Simulation summary

rhombohedral RbBS2 [R-3c, #167] | r²SCAN | bulk modulus: 16 GPa
tetragonal Y6In3O2 [I4/mmm, #139] | r²SCAN+rVV10 | formation energy: -1.5 eV per atom
hexagonal CsPt3In4Ga [P6/mmm, #191] | r²SCAN+rVV10 | density: 8.41 g/cm³ | energy above competing phases: 133 meV/atom | cohesive energy: 4.06 eV/atom | states at Fermi level: 0.18 per eV per atom
orthorhombic Mg5Pd6Si [Cmmm, #65] | r²SCAN | volume: 15 Å³ per atom
tetragonal Ac2TeSe2 [I-42d, #122] | r²SCAN | density: 7.38 g/cm³ | energy above competing phases: 21 meV/atom | cohesive energy: 5.08 eV/atom
tetragonal PrAlO3 [I4/mcm, #140], (100) face | r²SCAN | surface energy: 1.6 J/m²
monoclinic Ga3Te2S [Cm, #8] | optB86b-vdW | formation energy: -0.4 eV per atom
chalcopyrite CdSiSb2, (110) face | the study of adsorption in HSE06+D4 (starting from r²SCAN's structures) | adsorption energy of O by HSE06+D4: -0.31 eV | adsorption energy of S by HSE06+D4: -0.60 eV | adsorption energy of O less that of S by HSE06+D4: 0.29 eV
monoclinic RuIrTe4 [P21/c, #14] | r²SCAN | magnetic moment: 0.0 μB per atom
tetragonal AgCu2PSe4 [I-42m, #121] | derived from HSE06, and from the study of doping limits (r²SCAN, against HSE06's band edges) | span between the two doping limits: 1.20 eV
monoclinic SrCa3Lu8O16 [Pm, #6] | an estimate of Ce³⁺'s light (r²SCAN+U ΔSCF and a learned potential's force constants) | estimated Stokes shift of Ce³⁺: 0.37 eV | estimated width of each of Ce³⁺'s two emission bands at 300 K: 242 meV
monoclinic NaSbO3·H2O [C2/m, #12] | HSE | theoretical band gap: 4.8 eV